First-principles data

crystal	symmetry	system	functional	remark	result	measured
fcc Pt	-	-	RPBE	-	spin moment of Pt 0.00 μB	-
YbAgGe	P-62m	-	HSEsol	-	formation energy -0.4 eV per atom	-
B1 AgF	-	-	OFR2	the same as its TO mode, since it is a metal in this method	LO phonon at Γ 193 cm⁻¹	zone-centre LO phonon = 9.6 THz (NaCl structure)
α-Si2U	-	-	optB86b-vdW	-	spin moment of U 1.66 μB	-
RbSc(SeO3)2	P63mc	on the r2SCAN structure	QSGW with the vertex	-	calculated band gap 8.1 eV	optical gap = 4.9 eV (298 K, UV-vis diffuse reflectance)
orthorhombic CsHgSe3Y	Cmcm, orthorhombic	lattice parameters and atomic positions from r2SCAN+rVV10	mBJ	-	calculated least direct gap 2.30 eV	band gap = 2.54 eV (single crystal, (001) face, single-crystal optical absorption)
gamma-CuBr	F-43m	-	optB86b-vdW	-	bulk modulus 49 GPa	bulk modulus = 36.6 GPa (powder, high-pressure neutron diffraction)
AgVO2(IO3)2	Pccn	-	r²SCAN+rVV10	-	formation energy -1.0 eV per atom	-